First-principles data

Q: What does r2SCAN meta-GGA give for Nb2CrFeRu2 in C2/m (remark: doubtful: it includes the strain energy of another functional's geometry)?
A: The enthalpy of mixing ΔH_mix from the R-3m end members Nb2CrFe3 and Nb2CrRu3 is -71.18 meV/atom.

Task: estimate the vdW-DF3-opt1 result for InGa2N2As(11-20) surface in No. 156 (7.1 Å film).
Answer: EA 4.69 eV

Task: estimate the TASK result for In3AsS2(010) surface in No. 71 (11.1 Å film).
Answer: theoretical Eg 0.00 eV

Task: estimate the DFT (PBEsol) result for EuCa2SnPb3 in No. 15.
Answer: formation enthalpy -0.46 eV atom⁻¹

Q: What does DFT (PBEsol) give for Nb6Zr2VCr3 in No. 65?
A: The ρ is 8.090 g cm⁻³, the nearest-neighbor distance averaged over all atoms is 2.683 angstrom, the cell parameter a is 4.359 angstrom, the b is 13.39 angstrom, the c-axis length is 6.658 angstrom and the average nearest-neighbor distance around V (CN = 8) is 2.840 angstrom.

Task: estimate the r2SCAN meta-GGA result for a neutral missing Ge atom in ordered Ge0.5Si0.5O2 in No. 14 (36-atom cell).
Answer: average displacement of first-nearest-neighbor atoms away from the defect site 0.086 angstrom and maximum change in position of a host atom 0.240 angstrom

Task: estimate the r2SCAN meta-GGA result for PdNi5(11-20) surface in No. 187 (5.1 Å film).
Answer: total magnetic moment per atom 0.73 μB/atom

Task: estimate the MACE-MPA-0 (machine-learned potential) result for neutral Li in an interstitial position in stannite-type Cu2MnGeSe4 (32-atom cell, from the pure elements).
Answer: E_f -0.97 eV

Q: What does r2SCAN meta-GGA give for W3GaAl3Ge2 in No. 5?
A: The average DOS within approximately ±0.4 eV of the Fermi level is 0.327 states/eV per atom.

Q: What does r2SCAN meta-GGA give for a neutral Te-on-Pb antisite (next to 1 Se and 5 Te) in Pb4Cd3SeTe6 in No. 2 (28-atom cell, from the pure elements)?
A: The E_f is 1.54 eV.

Q: What does AM05 give for MgCdHg3Te5(010) surface in No. 44 (9.2 Å film)?
A: The EA is 3.84 eV.

Task: estimate the r2SCAN+rVV10 result for Zn replacing Ni in ZrNi2Si2 in No. 139 (1 in 10).
Answer: average DOS within approximately ±0.4 eV of the Fermi level 0.479 states/eV per atom

Q: What does DFT (PBEsol) give for a (10-10) film of Y3PSe2 (about 14 Å thick ({211} on the underlying cubic axes))?
A: The cell parameter a is 3.995 angstrom, the b is 9.861 angstrom, the nearest-neighbor distance averaged over all atoms is 2.746 angstrom and the vertical height h between the lowest and highest atoms is 12.73 angstrom.

Q: What does rVV10 give for a neutral missing Mo atom in ZrMoSeTe3 in No. 156 (24-atom cell)?
A: The average DOS within approximately ±0.4 eV of the Fermi level is 0.694 states/eV per atom.

Q: What does PET-OMat-S (machine-learned potential) give for Hf4Fe4Ir2Rh2AlIn3 in No. 42?
A: The isotropic shear modulus μ (Hill approximation) is 84.43 GPa, the VRH Young's modulus is 217.4 GPa, the maximum zone-centre vibrational frequency of the computational cell is 287.7 1/cm, the enthalpy of mixing ΔH_mix from the P-4m2 end members Hf2Fe2IrRhAl2 and Hf2Fe2IrRhIn2 is 3.219 meV/atom, the Poisson's ratio νH in the Hill approximation is 0.287 and the longitudinal sound velocity vl (polycrystalline) is 4.759 km s⁻¹.

Q: What does r2SCAN meta-GGA give for ZrTa5Ru6(001) surface in No. 10 (6.8 Å film)?
A: The nearest-neighbor distance averaged over all atoms is 2.673 angstrom, the slab thickness between the outermost nuclei is 4.601 angstrom and the minimum nearest-neighbour distance is 2.605 angstrom.

Task: estimate the r2SCAN meta-GGA result for a neutral missing Ti atom (next to 3 C, 2 N and 1 O) in Ti8C4N3O in No. 166 (32-atom cell).
Answer: average DOS within approximately ±0.4 eV of the Fermi level 0.272 states/eV per atom

Task: estimate the HISS result for Sc2Pd3Sn2(11-20) surface in No. 160 (11.3 Å film).
Answer: average DOS within approximately ±0.2 eV of the Fermi level 0.483 states/eV per atom

Task: estimate the DFT-LDA result for Ga replacing B in hexagonal vanadium diboride (1 in 16) (remark: doubtful: it includes the strain energy of another functional's geometry).
Answer: substitution energy 4.20 eV

Task: estimate the DD-r2SCANH result for a neutral missing Sn atom (site 1 of 2) in Pb3TiSn2O9 in No. 156 (30-atom cell) (remark: doubtful: the moment doesn't fit the electron count, so bands are partly filled on this k-mesh).
Answer: theoretical width of the largest electronic gap close to EF 1.039 eV, theoretical HOMO-LUMO gap 0.000 eV, net spin magnetisation per cell 2.226 μB and largest local spin magnetic moment μ_spin 0.677 μB

Q: What does SevenNet-l3i5 (machine-learned potential) give for Ba2CuO2F2 in No. 139?
A: The volume per atom is 16.6 Å³/atom.

Task: estimate the r2SCAN+rVV10 result for Pb substituting for Hg in HgO in P3221 (1 in 12).
Answer: cell parameter a 3.572 angstrom, c-axis length 8.766 angstrom, average of the 2 shortest interatomic distances from the doping site 2.444 angstrom and volume change per atom 0.441 %

Q: What does WC give for Ni3Ge(100) surface in No. 139 (5.4 Å film)?
A: The average DOS within approximately ±0.2 eV of the Fermi level is 1.200 states/eV per atom.

Task: estimate the DFT-LDA result for the (110) surface of bcc Fe in Im-3m (7.9 Å film).
Answer: work function Φ 5.27 eV
In experiments on it, the work function is 5.12 eV ((110) face).